Simulation summary

SCAN predicts that PbAg2GeO4 (I222) has an average volume per atom of 14.7 Å³ per atom.
vdW-DF3-opt2 predicts that Nb₂TiSiC₄ (P3m1) has an average volume per atom of 12.9 Å³ per atom.
DFT-r2SCAN predicts that the Ni-Pt-In compound NiPt₆In (P4/mmm) (biaxially strained by -1% in the (100) plane) has an average volume per atom of 15.1 Å³ per atom.
DFT-r2SCAN predicts that ordered Hf₀.₅Zr₁.₅MoSi₂ (Immm) has an average volume per atom of 17.0 Å³ per atom.
DFT-r2SCAN predicts that ordered Cs₂.₅Li₀.₅Sb₀.₅As₀.₅ (R3m) has an average volume per atom of 44.0 Å³ per atom.
GFN1-xTB (tight binding) predicts that Ag2ZnBr2I2 (P1) has an average volume per atom of 33.8 Å³ per atom.
PET-OMat-S (machine-learned potential) predicts that FeCr₂S₄ (iron chromium sulfide) (Fd3̄m) (-0.5% uniaxial strain parallel to [001]) has an average volume per atom of 17.7 Å³ per atom. In experiments on unstrained FeCr2S4 (Fd-3m), the volume is 17.85 Å³/atom (diffraction).
DFT-PBEsol predicts that Cu₃SbS₄ (P4̄3m) (P4̄2m configuration) (remark: doubtful: a label or description may not fit the structure that was computed) has an average volume per atom of 19.1 Å³ per atom. In the lab, Cu3SbS4 (I-42m) shows a volume of 19.55 Å³/atom (diffraction).
r²SCAN+D3(BJ) gives Ga5Al3Te3Se5 (P3m1) (at 2 GPa) an average volume per atom of 25.3 Å³ per atom.
DFT-HSE06 gives BeIn₂SiN₄ (I4̄2m) an average volume per atom of 11.6 Å³ per atom.
MACE-MPA-0 (machine-learned potential) predicts that Ba₂P₂O₇ (barium pyrophosphate) (C2/m) has an average volume per atom of 17.3 Å³ per atom. Experimentally, Ba2P2O7 (Pnma) has a volume of 16.33 Å³/atom (298 K, diffraction).
DFT-PBEsol gives the Co-Pd-In compound Co₄Pd₅In (P4/mmm) an average volume per atom of 13.6 Å³ per atom.
DFT (LDA) gives NbSn₃SSe₇ (P3m1) an average volume per atom of 23.2 Å³ per atom.
PET-OMAD-S (machine-learned potential) gives copper cadmium tin telluride (Cu₂CdSnTe₄) (P1) an average volume per atom of 29.6 Å³ per atom.
DFT (LDA) gives copper tin zinc oxide (CuSnZn₂O₄) (Imm2) (at p = 2 GPa) an average volume per atom of 13.0 Å³ per atom.
DFT-PBEsol gives the Mo-W-Al compound MoW₂Al₆ (C222) (at p = 6 GPa) an average volume per atom of 14.6 Å³ per atom.